Computed values

We ran rev-vdW-DF2 on Sr2IrGe [Amm2, No. 38] and found that its calculated electronic band gap is 0.00 eV. We ran r²SCAN on RuIn3 [P42/mnm] (+0.8% uniaxial strain along [110]) and found that its E(ε) − E(0) is 0.606 meV/atom and its uniaxial stress (+ tensile, − compressive) is 1.071 GPa. When HfTi2FeOs2Al6 [Imm2, No. 44] is calculated with PBEsol, the polycrystalline shear wave velocity is 2.598 km/s and the θD^el is 358.3 K. We ran MACE-MPA-0 (machine-learned potential) on niobium gallium carbide MAX phase and found that its frequency of the lowest Γ-point optical mode (negative values denote imaginary frequencies) is 79.14 cm^-1. We ran r²SCAN on ordered MgS0.5Te0.5 [P3m1, No. 156] (ε_[0001] = -1%, uniaxial) and found that its mean atomic volume is 27.8 Å³ per atom. We ran PBEsol on Cs2AuInH6 [Cm, No. 8] and found that its frequency of the lowest Γ-point optical mode (negative values denote imaginary frequencies) is 30.77 cm^-1, its average high-frequency dielectric constant is 3.613 and its static refractive index n(0) averaged over directions is 1.901. When NaLiBe2Sb2 [P-3m1] (+3.6% uniaxial strain along [11-20], other dimensions held) is calculated with HSE06, the calculated lowest direct band-gap energy E_dir is 1.940 eV, the E(ε) − E(0) is 9.745 meV/atom and the uniaxial stress (+ tensile, − compressive) is 4.141 GPa. We ran HSE06 on RhPt2Ga2 [P-3m1] and found that its calculated electronic band gap is 0.00 eV. We ran PBEsol on CaRu2S4O2 [C2, No. 5] and found that its density of states within about 0.4 eV of the Fermi energy is 0.640 states/eV per atom and its highest Γ-point phonon frequency of the simulation cell is 540.5 cm^-1. We ran PET-MAD-S 1.6+D3(BJ) (machine-learned potential) on Ga3AlBP5 [R3m, No. 160] and found that its mean atomic volume is 18.3 Å³ per atom. When ordered LaAgZn0.5Hg0.5Ga2 [C222, No. 21] is calculated with PBEsol, the ΔHf is -0.50 eV atom⁻¹. We ran PET-OMat-S (machine-learned potential) on Rb2PdOSe [Imm2, No. 44] ([010], [001] shear strain component = +5.4%) and found that its E(ε) − E(0) is 1.293 meV/atom and its τ_shear is 0.305 GPa. We ran LDA on CsRb3Te2 [P-4m2] and found that its calculated electronic band gap is 1.54 eV. When Sr3In2As4 [C2/m, No. 12] is calculated with PBEsol, the ΔHf is -0.80 eV atom⁻¹. We ran PBEsol on Ti3Ir2Si3 [P-62m, No. 189] and found that its calculated density is 8.491 g/cc, its nearest-neighbor distance averaged over all atoms is 2.506 Å, its unit cell dimension a is 6.947 Å, its length of lattice vector c is 2.865 Å and its ⟨d⟩ from the Si site to its 10 NNs is 2.698 Å. We ran AM05 on VZrCN [P4/nmm, No. 129] (with the lattice vectors of VTiCN) and found that its density of states within about 0.2 eV of the Fermi energy is 0.461 states/eV per atom. When Ti3TaIr2 [Cmmm, No. 65] is calculated with N12, the mean atomic volume is 15.1 Å³ per atom. We ran rMS-RPBEl on SrLaGa4 [I-4m2, No. 119] and found that its mean atomic volume is 24.9 Å³ per atom. When Cd3Hg2Se5 [I-4m2] (+2% uniaxial strain along [100], other dimensions held) is calculated with r²SCAN, the calculated lowest direct band-gap energy E_dir is 0.210 eV. When hcp palladium is calculated with PBEsol (remark: without LO-TO splitting), the top zone-centre optical mode is 224 cm^-1. We ran PBEsol on CaZnRuSi2 [I-4m2, No. 119] and found that its frequency of the lowest Γ-point optical mode (negative values denote imaginary frequencies) is 147.5 cm^-1. We ran optPBE-vdW on Nb6PdRh [Pm-3] and found that its mean atomic volume is 17.4 Å³ per atom. We ran rVV10 on Na2ThBrCl5 [Cm] and found that its ΔHf is -2.17 eV atom⁻¹. When Pt2RhAl [P4/mmm] is calculated with HSE06, the θD^el is 385.6 K. When V2InN [P6_3/mmc, No. 194] (with the lattice vectors of Ti2InN) is calculated with r2SCAN+rVV10, the density of states within about 0.2 eV of the Fermi energy is 0.872 states/eV per atom. When MgO [F-43m] (on the lattice of ZnO) is calculated with HSE06, the calculated lowest direct band-gap energy E_dir is 5.321 eV. In the lab, unstrained MgO (Fm-3m) shows a band gap of 7.8 eV. When ordered Ga0.8Al0.2P [Imm2, No. 44] is calculated with PET-OMat-S (machine-learned potential), the G_VRH is 49.12 GPa, the Hill Young's modulus EH is 121.3 GPa, the Hill-averaged Poisson ratio is 0.235, the Vickers hardness (empirical model) is 7.417 GPa, the longitudinal acoustic velocity (polycrystalline average) is 6.220 km/s and the polycrystalline shear wave velocity is 3.660 km/s. We ran rev-vdW-DF2 on ZrNb3S8 [P-3m1, No. 164] (remark: doubtful: it includes the strain energy of another functional's geometry) and found that its ΔHf is -1.29 eV atom⁻¹. When Ga2AlP2As [I-4m2] (at 2 GPa) is calculated with PBEsol, the mean atomic volume is 20.6 Å³ per atom. We ran LDA on W3Te4 [P6_3/m, No. 176] and found that its density of states within about 0.4 eV of the Fermi energy is 0.559 states/eV per atom. We ran PBEsol on RbVCl6 [C2/m, No. 12] and found that its frequency of the lowest Γ-point optical mode (negative values denote imaginary frequencies) is 38.11 cm^-1. When ordered Ta0.5Nb0.5Al2 [F-43m, No. 216] is calculated with PBEsol+DMFT, the maximum dynamically screened moment of a d shell in the paramagnetic state is 0.126 μB, the largest instantaneous d-electron local moment is 1.749 μB and the quasiparticle mass enhancement is 1.046.